Simulation summary

ordered MgIn₀.₅Ga₀.₅ (P4/mmm)
functional: r2SCAN, from the optical spectrum
plasma energy of the free electrons: 9.52 eV

MgGa (Pm3̄m)
functional: a learned potential, which relaxed it where DFT didn't
volume, as a learned potential alone relaxes it: 19.06 Å³ per atom
formation energy, as a learned potential alone relaxes it: -0.108 eV per atom
energy above rivals, as a learned potential alone relaxes it: 36 meV per atom

Al5Si5C6N4 (P3m1)
functional: PBEsol, at 300 K with vibrations
volume at 300 K with vibrations by PBEsol: 10.66 Å³ per atom

ilmenite CdSnO₃
functional: r2SCAN meta-GGA
hole mass in the heaviest direction: 6.63 mₑ
holes' distance to the next band at their edge: 0.22 eV
least vertical distance from the electrons' band to the next, near its edge: 4.47 eV
holes' least distance to the next band, among the states near their edge: 0.00 eV

CaMn₂Sb₂ (P3̄m1)
functional: r2SCAN meta-GGA
electron effective mass: 0.90 electron masses

TlTaOI4 (C2/m)
functional: r2SCAN+rVV10
formation energy: -1.11 eV per atom

ThGeO₄ (Cmcm)
functional: r2SCAN meta-GGA
volume: 14.6 Å³ per atom
observed: ThGeO4 (I41/amd): volume = 14.24 Å³/atom (diffraction)

Ca₂Cd₅Si (P4/mmm)
functional: DFT (PBEsol)
formation energy: -0.19 eV per atom